zincblende Si0.5Ge0.5 in F-43m by r2SCAN -> theoretical bandgap 0.77 eV [lab value: Si0.5Ge0.5 (alloy, amorphous): optical gap = 1.43 eV (film, hydrogenated a-Si,Ge:H, about 50 at.% Ge, magnetron sputtered, Tauc plot)]
ZrO2 in Pnma by PET-OMAD-S (machine-learned potential) -> atomic volume 20.9 Å^3/atom [lab value: ZrO2 (P21/c): volume = 11.73 Å³/atom (298 K, diffraction)]
B2 WMo in Pm-3m, -1.5% uniaxial strain along [111] by LDA (VWN) -> theoretical bandgap 0.00 eV
ordered Sc0.6In0.2Ga0.2N in Cm, +2.4% biaxial strain in the (001) plane, other dimensions held by PET-OMat-S (machine-learned potential) -> E_strained − E_unstrained 17.09 meV per atom, average in-plane stress (σxx + σyy)/2 (tensile > 0) 9.287 GPa
SrSi2 in P-3m1 by r2SCAN -> atomic volume 23.5 Å^3/atom [lab value: SrSi2 (P4332): volume = 23.26 Å³/atom (diffraction)]
ordered W0.75Mo0.25O3 in P4/mmm by PBEsol -> enthalpy of formation -2.10 eV/atom
NaAuAs in P6_3/mmc by WC -> average DOS within approximately ±0.2 eV of the Fermi level 0.559 states/eV per atom
BiSbTe3, two-dimensional (2D) nanosheet, +1% biaxial strain in its plane by PBEsol -> minimum optical phonon frequency ω_min at the Γ point (imaginary modes negative) 41.69 1/cm
Na2PtO2 in Immm, +2.4% biaxial strain in the (001) plane, other dimensions held by HSE06@PBE -> theoretical bandgap 2.88 eV
Mg3Zn5S4Se4 in Pm, +1.5% uniaxial strain along [010], other dimensions held by HSE06@PBE -> theoretical bandgap 2.91 eV
BaMnCoAs2 in I-4m2 by r2SCAN -> magnetic moment 1.01 μB/atom
Lu4PO4Cl in C2/m by SevenNet-0 (machine-learned potential) -> Hill shear modulus 36.10 GPa, Hill Young's modulus EH 92.11 GPa